Simulation summary

Formula  Space group  System  measured  Theory  Remark  Calculated Eg^QP (G₀W₀) [eV]
orthorhombic Zn3IO5F3  Cmmm  -  -  G0W0@r2SCAN  -  2.96
monoclinic lanthanum metaborate  C2/c  -  -  G0W0@r2SCAN  -  8.83
rhombohedral magnesium carbodiimide  R-3m  -  -  G0W0@r2SCAN  -  6.75
monoclinic Ba2NdAlO5  P2_1  -  -  G0W0@r2SCAN  4f levels left out  6.01
rhombohedral W2O3(BO3)2  R32  -  -  G0W0@r2SCAN  -  3.50
orthorhombic CaO3  Aea2  -  -  G0W0@r2SCAN  -  6.00
monoclinic KNaLiBiO4  P2/c  against: water  -  G0W0@r2SCAN  -  3.48
tetragonal strontium dioxide  I4/mmm  -  -  G0W0@r2SCAN  -  5.91
TlGa5O8F2  C2/m  -  -  G0W0@r2SCAN  -  2.69
cubic CsNdTe2  Fd-3m  -  -  G0W0@r2SCAN  4f levels left out  2.34
monoclinic Sn4O7(NO3)2  P2_1  -  -  G0W0@r2SCAN  -  3.32
rhombohedral tricalcium tungstate  R-3  -  Ca3WO6 (P21/c): band gap 3.6 eV (powder, diffuse reflectance)  G0W0@r2SCAN  -  5.58
CsTaWN4  R-3m  -  -  G0W0@r2SCAN  -  3.08
triclinic ordered Ti3Sn2W1.5Mo0.5O16  P1  -  -  G0W0@r2SCAN  -  3.79
LuBiS3  C2/m  -  -  G0W0@r2SCAN  -  2.61
orthorhombic InBrF2  Imma  -  -  G0W0@r2SCAN  -  3.10
CaCdGe2N4  Pc  against: water  -  G0W0@r2SCAN  -  2.85
monoclinic Hg2(S2)(SO4)  P2_1/m  -  -  G0W0@r2SCAN  -  3.65
monoclinic LiZn8GaSe2S8  P2_1  -  -  G0W0@r2SCAN  -  3.26
Pb2OIF  Cmme  against: water  -  G0W0@r2SCAN  -  3.50
rhombohedral indium sesquioxide  R-3m  -  In2O3 (Ia-3): band gap 2.61 eV (indirect)  G0W0@r2SCAN  -  2.60
monoclinic titanium(IV) pyrophosphate  P2_1/c  -  -  G0W0@r2SCAN  -  5.77
TlGa2(BO3)3  Cc  -  -  G0W0@r2SCAN  -  4.82
GaV(P2O7)2  P21  -  -  G0W0@r2SCAN  -  3.29